| Compound | Symmetry | Functional | Result | expt. |
|---|---|---|---|---|
| orthorhombic NbAcO4 | Cmc2_1, orthorhombic | HSE06 hybrid DFT | calculated band gap 4.39 eV | - |
| cubic CuRb2SbBr6 | Fm-3m, cubic | HSEsol | calculated least direct gap 2.38 eV; calculated band gap with spin-orbit coupling 1.04 eV; density 4.45 g/cm³; energy above competing phases 42 meV/atom | - |
| hexagonal Hg2NBr | - | r²SCAN+D4 | calculated band gap 1.32 eV | - |
| tetragonal TiSrN2 | P4/nmm, tetragonal | HSE06 hybrid DFT | calculated least direct gap 1.96 eV | band gap 1.63 eV (polycrystal, optical absorption edge) |
| hexagonal ZrTe | P6_3/mmc, hexagonal | r2SCAN meta-GGA | density 7.51 g/cm³; cohesive energy 4.96 eV/atom; states at Fermi level 0.34 per eV per atom | - |
| orthorhombic V2CoO5F2 | Pnc2, orthorhombic | r²SCAN+U | magnetic moment 0.00 μB per atom | - |
| trigonal NiK2Cl6 | P-3m1, trigonal | r²SCAN+rVV10 | density 2.67 g/cm³; energy above competing phases 54 meV/atom; cohesive energy 3.05 eV/atom | - |
| orthorhombic NiSi2P3 | Imm2, orthorhombic | r2SCAN meta-GGA | shear modulus 62 GPa; Young's modulus 158 GPa | - |
| orthorhombic Ga3Ni5Ba | Cmcm, orthorhombic | r2SCAN meta-GGA | volume 15.7 Å³ per atom | - |
| rhombohedral AlFeO3 | R3c, rhombohedral | HSE06 hybrid DFT | calculated band gap 3.85 eV | - |
| tetragonal Be2SiO4 | I-4, tetragonal | r2SCAN meta-GGA | shear modulus 106 GPa; Young's modulus 260 GPa | Be2SiO4 (R-3): shear modulus 98.9 GPa (isotropic average of measured elastic constants) |
| orthorhombic GaCu2TlSe4 | Pmn2_1, orthorhombic | r2SCAN meta-GGA | density 6.28 g/cm³; energy above competing phases 25 meV/atom; cohesive energy 3.28 eV/atom; states at Fermi level 0.01 per eV per atom | - |